Simulation summary

TaAu in P4/mmm by r²SCAN+SOC → calculated band gap E$_g$ 0.00 eV
Ru6Ge2Si in P-6 by HSE06 → calculated band gap E$_g$ 0.00 eV
CsZnBiF6 in P312, -1.5% biaxial strain in the (10-10) plane by evGW0@PBEsol → calculated band gap E$_g$ 7.76 eV
RhPd$_3$Zn$_4$ in P4/mmm by HSEsol → calculated band gap E$_g$ 0.00 eV
ZrPtGe in P6$_3$mc by SOGGA → calculated band gap E$_g$ 0.00 eV
ordered Mg$_{0.75}$Zn$_{0.25}$O in Pmmm, (001) plane strained biaxially by -1.2% by TASK → calculated band gap E$_g$ 5.01 eV
GeSi9 in Imm2, on the lattice of SnSi9 by evGW@r²SCAN → calculated band gap E$_g$ 1.09 eV
Ti$_2$Zr$_2$N$_3$ in C2/m, using the Ti$_2$V$_2$N$_3$ cell parameters by HISS → calculated band gap E$_g$ 0.00 eV
LiYC in F-43m by DD-RSH-CAM → calculated band gap E$_g$ 1.36 eV
NaBaLaCl$_6$ in P3, using the NaBaLaBr$_6$ cell parameters by PBEsol → calculated band gap E$_g$ 3.53 eV
AlBN2 in P-4m2, +0.75% shear strain between [100] and [001] by RS-DDH → calculated band gap E$_g$ 4.81 eV
Cs$_2$GeCl$_5$Br in I4mm, uniaxially strained by +1.6% along [110] by r²SCAN+D3(BJ) → calculated band gap E$_g$ 2.33 eV
Hf$_4$GeC$_2$P in P$\bar{6}$m2 by HISS → calculated band gap E$_g$ 0.00 eV
NiAu$_4$Ag in P4/mmm, [100]–[001] shear strain: +3% by HSE06 → calculated band gap E$_g$ 0.00 eV
triclinic Ag4TiGeS6 in P1 by PBEsol → calculated band gap E$_g$ 0.82 eV
MgO in P3m1 by r²SCAN+D3(BJ) → calculated band gap E$_g$ 4.35 eV [expt.: MgO (magnesia, Fm-3m): band gap = 7.8 eV]
VRuCo$_2$ in P4/mmm by HSE06 → calculated band gap E$_g$ 0.00 eV
AsGa$_2$Al$_2$N$_5$ in R3m, using the InGa$_2$Al$_2$N$_5$ cell parameters by PBEsol → calculated band gap E$_g$ 0.00 eV
Ba$_4$N$_2$HCl in R$\bar{3}$m by HSE06 → calculated band gap E$_g$ 1.99 eV
ordered Ga$_{0.25}$Al$_{0.75}$As in P$\bar{4}$3m, +3% equibiaxial strain in (001), other strain components zero by r2SCAN → calculated band gap E$_g$ 1.20 eV [expt.: unstrained Ga0.25Al0.75As (alloy, F-43m): band gap = 2.0 eV (300 K, indirect, Schottky barrier photoresponse)]
AlNbO4 in F-43m, at 6 GPa by DD-r²SCANH → calculated band gap E$_g$ 9.29 eV
BiSb$_3$P$_4$Se$_4$ in P1 by HSE06+D3(BJ) → calculated band gap E$_g$ 1.36 eV
Ca$_2$AsPS$_6$ in R3, +1% equibiaxial strain in (0001), other strain components zero by HSE12 → calculated band gap E$_g$ 3.76 eV
Ag2CuAsO4 in I-4 by PBEsol → calculated band gap E$_g$ 0.00 eV
α-V2O5 in Pmmn by DD-RSH-CAM → calculated band gap E$_g$ 4.37 eV [expt.: optical gap = 2.47 eV (orthorhombic alpha-V2O5, powder, UV-Vis absorption)]
ilmenite LiNbO$_3$ by HSE06 → calculated band gap E$_g$ 5.50 eV [expt.: LiNbO3 (phase not stated): band gap = 4.19 eV (6 K, indirect, optical absorption)]
MnFe$_2$Si in Fm$\bar{3}$m, +1.6% equibiaxial strain in (110), other strain components zero by PBEsol+DMFT → calculated band gap E$_g$ 0.00 eV
Pd$_5$AuAg$_2$ in P2/m by optB86b-vdW+SOC → calculated band gap E$_g$ 0.00 eV
CaLiAs in I4/mmm by HSE06 (remark: doubtful) → calculated band gap E$_g$ 0.27 eV
CdHgZn$_2$Te$_4$ in I$\bar{4}$ by GW (G₀W₀@PBEsol) → calculated band gap E$_g$ 1.19 eV
Nb$_2$WAu$_2$ in I4/mmm by HSE06 → calculated band gap E$_g$ 0.00 eV
Ag$_3$AuSe$_2$ in R32, uniaxially strained by +2% along [11$\bar{2}$0], zero transverse strain by r2SCAN → calculated band gap E$_g$ 0.21 eV [expt.: unstrained Ag3AuSe2 (I4132): band gap = 0.9 eV (powder, diffuse reflectance)]